Simulation summary

When MgPtTeO6 (space group P312) is calculated with r2SCAN+rVV10, the volume is 12.2 A^3/atom. When YbZr₂O₅ (space group Cmcm, No. 63) is calculated with HSE, the computed direct band gap is 1.65 eV. When ReMn₃ (space group Pm-3n, No. 223) (spin polarization neglected) is calculated with GGA-PBE, the volume is 12.0 A^3/atom. We ran r²SCAN on Y₂Co₂Ga (space group Immm, No. 71) (spin polarization neglected) and found that its volume is 18.1 A^3/atom. We ran r²SCAN on BaNi₂Ge (space group Pmmn, No. 59) and found that its magnetization M is 0.00 Bohr magnetons per atom. We ran r2SCAN+U on MgV₄O₅ (space group I4/m, No. 87) and found that its formation enthalpy is -2.31 eV per atom. When Cs₂FeBO₄ (space group F-43m, No. 216) is calculated with r2SCAN+U, the volume is 15.1 A^3/atom. When ThScSb (space group I4/mmm, No. 139) is calculated with r²SCAN, the largest site-resolved magnetic moment is 0.57 Bohr magnetons, the saturation magnetic polarisation Js is 0.00 T, the magnitude of the spin polarization at the Fermi level is 0.0 % and the energy gain of the FM state over the most stable alternative spin configuration is -8 meV per magnetic atom. We ran r2SCAN+U on La2FeO5 (space group P21/m) and found that its density is 5.65 g/cm3, its energy relative to competing phases is 129 meV atom⁻¹ and its Fermi-level density of states is 0.36 per eV per atom. We ran r²SCAN on Ca2CoRu3Si4 (space group P-4m2) and found that its magnetization M is 0.00 Bohr magnetons per atom. We ran r2SCAN+U+rVV10 on Rb₂NbVBr₆ (space group P-6m2, No. 187) and found that its volume is 29.9 A^3/atom. We ran r2SCAN+D4 on SeBr₂ (space group Pnn2, No. 34) and found that its magnetization M is 0.00 Bohr magnetons per atom. We ran r²SCAN on Mn₆Si₅ (space group Ibam, No. 72) and found that its formation enthalpy is -0.34 eV per atom. We ran PBE0 on NaLuHgF6 (space group P-3) and found that its computed E_gap is 6.13 eV. Experiment gives K2MnS2 (Ibam) a volume of 27.06 Å³/atom (diffraction). We ran r2SCAN+rVV10 on K₂MnS₂ (space group Ibam, No. 72) and found that its volume is 26.1 A^3/atom. When Sc2Au2Pb (space group P4/mbm) is calculated with r²SCAN, the computed E_gap is 0.00 eV.